Simulation summary

DFT-LDA gives aluminum nitride (P-6m2) (remark: doubtful: it relaxed to a cell whose proportions differ from the given one's by over 8%) a volume of 11 Å³ per atom. As measured, AlN (P63mc) has a volume of 10.43 Å³/atom (diffraction).

r²SCAN gives scandium phosphate (I-4) (remark: doubtful) a mean electron effective mass of 0.68 electron masses.

GGA-PBE gives B8 iron(II) oxide (+3% uniaxial strain along [11-20]) a lattice constant a of 2.849 Å, a lattice constant c of 5.426 Å, a density of 6.136 g/cm³, a mean distance to the nearest neighbour of 2.138 Å, a shortest distance from Fe to its first shell of neighbours of 2.138 Å and a longest distance from Fe to its first shell of neighbours of 2.149 Å. Experimentally, unstrained FeO (cubic, Fm-3m) has a density of 6 g/cm³ (298 K).

GGA-PBE gives cubic BAs (F-43m) (remark: without LO-TO splitting) a highest zone-center phonon frequency of 679 cm⁻¹. In the lab, it shows a highest zone-centre phonon of 697.7 cm⁻¹ (zinc blende, single crystal, Raman spectroscopy).

DFT-LDA predicts that ordered MoTe0.5S1.5 (Cm) (+2% uniaxial strain along [001]) has a mean electron effective mass of 0.60 electron masses.

GGA-PBE gives ordered InP0.5Sb0.5 (R-3m) (on the lattice of In2AsSb) a mean distance to the nearest neighbour of 2.905 Å and a mean distance from the P site to its 6 nearest neighbours of 2.823 Å.

r2SCAN+rVV10 predicts that Ni3Co4Fe7 (P4/mmm) (at 8 GPa) has a net magnetic moment of 2.1 μB per atom.

GGA-PBEsol predicts that Fe2Ni3 (R-3m) (-0.75% biaxial strain in the (0001) plane) has a volume of 11 Å³ per atom.

optB88-vdW gives Sn2AuSb2 (Aea2) (+2% biaxial strain in the (001) plane) a computed band gap of 0.0 eV.

GGA-PBEsol predicts that BiPb2ScO6 (P4/mmm) has a volume of 14 Å³ per atom.

PBE+D3(BJ) predicts that MoWS3Te (P3m1) (+3% biaxial strain in the (0001) plane) has a lattice constant a of 3.327 Å, a lattice constant c of 12.39 Å, a density of 7.041 g/cm³, a mean distance to the nearest neighbour of 2.482 Å, a shortest distance from W to its first shell of neighbours of 2.447 Å and a longest distance from W to its first shell of neighbours of 2.449 Å.

GGA-PBEsol predicts that NiMnSe2 (R-3m) (remark: doubtful) has a net magnetic moment of 0.8 μB per atom.